Calculated properties

Crystal, Symmetry, Case, Theory, Remark, Result, measured
CsPaO3, Pm-3m, -, PBE, -, E_f -3.0 eV per atom, -
Li2Mg3Te4, P-3m1, -, HSEsol, -, E_f -1.0 eV per atom, -
VMo2N3, P-6m2, -, r²SCAN, -, E_f -0.8 eV per atom, -
SmRhIn, P-62m, -, PBE, -, volume per atom 22 Å³ per atom, volume 21.57 Å³/atom (diffraction)
La3Ni2O6, I4/mmm, -, PBE, -, volume per atom 14 Å³ per atom, "volume 13.83 Å³/atom (298 K, diffraction)"
tetragonal SrMoO4, -, element: Mo, "PET-OMat, harmonic, on a structure that the potential relaxed and DFT didn't", -, "lowest zone-center optical phonon frequency (MLIP, imaginary shown as negative) 93 cm-1; highest Γ-point phonon frequency without LO-TO splitting (machine-learning potential) 818 cm-1; lowest cell-doubling zone-boundary phonon frequency (MLIP, imaginary modes shown as negative) 60 cm-1; wavenumber of the largest imaginary mode from a machine-learned force field (written as negative, 0 if absent) 0 cm-1; highest phonon wavenumber calculated with a machine-learning force field 848 cm-1; first moment of the normalised phonon DOS from a machine-learned potential 331 cm-1", "highest zone-centre phonon 887 cm⁻¹ (powder, Raman)"
K2CuCl2F2, I4/mmm, -, r²SCAN, the magnetic order is undecided, highest magnetic moment on any atom 0.68 μ_B; spontaneous magnetization 0.09 T; magnitude of the spin polarisation of the Fermi-level density of states 100 %; energy change from FM to the most stable non-FM ordering 0.0 meV per magnetic atom, -
Ti2SnB, R-3m, -, r²SCAN, -, density 6.16 g cm⁻³; E_coh 5.28 eV per atom; total density of states (TDOS) at EF 0.443 per eV per atom, -
LiMn6Ge6, P6/mmm, -, PBE, -, density 6.95 g cm⁻³; E_compound − E_competing phases -16 meV atom⁻¹; E_coh 3.81 eV per atom; total density of states (TDOS) at EF 0.53 per eV per atom, -
SrMg2Rh2, I4/mmm, -, r²SCAN, -, magnetic moment per atom 0.0 Bohr magnetons per atom, -
ordered Ba0.25Ca0.75, P6_3/mmc, -, r²SCAN, -, volume per atom 49 Å³ per atom, -
KAlS2, I-42d, -, HSEsol, -, E_f -1.4 eV per atom, -